Calculated properties

Formula, Symmetry, Theory, a [angstrom], c lattice constant [angstrom], measured
hexagonal P₄O₁₀, -, SCAN, 10.417, 13.607, "a = 10.229, c = 13.526 Å (diffraction)"
scheelite-type PbWO4, I41/a, r2SCAN, 5.482, 12.029, "a = 5.44, c = 12.01 Å (tetragonal)"